Calculated properties

Calculations on beta-SrCN2 in R-3m (at 4 GPa) with HSE06 yield a computed minimum direct energy gap of 5.548 eV.
Calculations on CdZn₃Se₂Te₂ in Cm with PBEsol yield a computed minimum direct energy gap of 0.570 eV.
Calculations on Na₂AgBr₃ in Immm with HISS+SOC yield a computed minimum direct energy gap of 4.612 eV.
With DD-RSH-CAM, we obtain for MoO3 in P63 a computed minimum direct energy gap of 4.601 eV. Experimentally, MoO3 (orthorhombic alpha-MoO3, Pnma) has a smallest direct gap of 3.2 eV (nanostructure, diffuse reflectance spectroscopy).
Calculations on SnGe₃O₄ in P1 (+2.25% biaxial strain in the (001) plane, other dimensions held) with TASK yield a computed minimum direct energy gap of 2.620 eV.
Calculations on NbTe₂H in R3m with r²SCAN+rVV10 yield a computed minimum direct energy gap of 1.658 eV.
With HSE06, we obtain for Mg₆TiO₈ in Fm3̄m (-0.75% uniaxial strain along [001]) a computed minimum direct energy gap of 5.587 eV, a strain energy Es of 0.373 meV/atom and a tension-positive uniaxial stress of -1.615 GPa.
Calculations on AgLi₂PS₄ in I4̄2m with PBEsol yield a computed minimum direct energy gap of 2.418 eV.